Simulation summary

* AsLiSr in P4/nmm, No. 129, lattice fixed to that of LiSrP: r²SCAN lowest q = 0 optical phonon frequency ν_opt (minus sign if imaginary) 98.02 cm-1
* CaInN in P4/nmm, on the lattice of SrInN: HSE06 lowest q = 0 optical phonon frequency ν_opt (minus sign if imaginary) 76.48 cm-1
* Ba2CuF2O2 in I4/mmm, No. 139, sheared by +5.4% between the [110] and [001] axes: r²SCAN lowest q = 0 optical phonon frequency ν_opt (minus sign if imaginary) 83.31 cm-1
* Pt2Ta in I4/mmm, No. 139: r²SCAN lowest q = 0 optical phonon frequency ν_opt (minus sign if imaginary) 108.4 cm-1
* Ca3N6TiZr2 in C2/m, No. 12: MACE-MPA-0 (machine-learned potential) lowest q = 0 optical phonon frequency ν_opt (minus sign if imaginary) -98.72 cm-1
* Ta2CoP in Amm2: SevenNet-0 (machine-learned potential) (remark: doubtful: it relaxed to a cell whose proportions differ from the given one's by over 8%) lowest q = 0 optical phonon frequency ν_opt (minus sign if imaginary) 80.35 cm-1
* Ba3In2Zn in P4/mmm, No. 123: PET-OMAD-S (machine-learned potential) lowest q = 0 optical phonon frequency ν_opt (minus sign if imaginary) 41.33 cm-1
* Be3HgTe4 in P-43m, No. 215: r²SCAN lowest q = 0 optical phonon frequency ν_opt (minus sign if imaginary) 51.99 cm-1
* O6Ru2Sr in P-31m, No. 162: PET-OMAD-S (machine-learned potential) lowest q = 0 optical phonon frequency ν_opt (minus sign if imaginary) 126.0 cm-1
* Mg2CdHgS2Se2 in Pmm2, +3% biaxial strain in the (010) plane, other dimensions held: r²SCAN lowest q = 0 optical phonon frequency ν_opt (minus sign if imaginary) 32.07 cm-1, mean high-frequency relative permittivity 5.532, long-wavelength refractive index n∞ averaged over polarisation directions 2.352
* HfN4Nb4Zr3 in I4mm, No. 107: MACE-MPA-0 (machine-learned potential) lowest q = 0 optical phonon frequency ν_opt (minus sign if imaginary) 102.3 cm-1
* gamma-AlTi in P4/mmm, No. 123: HSE06 lowest q = 0 optical phonon frequency ν_opt (minus sign if imaginary) 277.4 cm-1
* Mg2SiGe2 in Cm: r²SCAN lowest q = 0 optical phonon frequency ν_opt (minus sign if imaginary) 67.68 cm-1
* CoMo3Rh2 in P-6m2, No. 187, external pressure of 2 GPa: PET-OMat-S (machine-learned potential) lowest q = 0 optical phonon frequency ν_opt (minus sign if imaginary) 69.99 cm-1
* AsCdGaS in R3m, No. 160: PET-MAD-S 1.6 (machine-learned potential) lowest q = 0 optical phonon frequency ν_opt (minus sign if imaginary) 51.58 cm-1, directionally averaged lattice thermal conductivity κL at 300 K 13.39 W/m-K, lattice thermal conductivity κ⊥ (normal to c) at 300 K 13.92 W/m-K, lattice contribution to the c-axis thermal conductivity at 300 K 12.33 W/m-K, average lattice thermal conductivity of the isotopically pure crystal at 300 K 13.83 W/m-K
* CsNO2 in Imm2, No. 44: SevenNet-0 (machine-learned potential) lowest q = 0 optical phonon frequency ν_opt (minus sign if imaginary) 79.36 cm-1
* C2GaHf4In in P-6m2, No. 187: SevenNet-0 (machine-learned potential) lowest q = 0 optical phonon frequency ν_opt (minus sign if imaginary) 33.83 cm-1
* Au2Ga in P63/mmc, No. 194: AM05 lowest q = 0 optical phonon frequency ν_opt (minus sign if imaginary) 63.75 cm-1
* ZnFeSe2 in P-4m2: LDA (remark: not the ground state) lowest q = 0 optical phonon frequency ν_opt (minus sign if imaginary) 107.5 cm-1
* hcp Lu: HSE06 lowest q = 0 optical phonon frequency ν_opt (minus sign if imaginary) 64.78 cm-1
* 2H-CuAlO2 in P63/mmc, -1.2% biaxial strain in the (11-20) plane: r²SCAN lowest q = 0 optical phonon frequency ν_opt (minus sign if imaginary) 69.89 cm-1, mean high-frequency relative permittivity 5.265, long-wavelength refractive index n∞ averaged over polarisation directions 2.295 [observed: unstrained CuAlO2 (R-3m): electronic permittivity 5.1 (single crystal, in the basal plane, fit to refractive-index dispersion from interference fringes)]
* CN4Ru4Ta in P3m1, No. 156: GGA-PBEsol lowest q = 0 optical phonon frequency ν_opt (minus sign if imaginary) -136.1 cm-1
* CuLiSc2Se4 in I-42m, No. 121, sheared by +5.4% between the [100] and [001] axes: r²SCAN lowest q = 0 optical phonon frequency ν_opt (minus sign if imaginary) 59.77 cm-1, mean high-frequency relative permittivity 6.252, long-wavelength refractive index n∞ averaged over polarisation directions 2.500
* zinc-blende ZnSe in F-43m, +2% biaxial strain in the (110) plane: GGA-PBEsol lowest q = 0 optical phonon frequency ν_opt (minus sign if imaginary) 195.9 cm-1, directionally averaged lattice thermal conductivity κL at 300 K 16.25 W/m-K, average lattice thermal conductivity of the isotopically pure crystal at 300 K 17.11 W/m-K [observed: unstrained ZnSe (F-43m): thermal conductivity 18 W/(m K) (polycrystal, CVD)]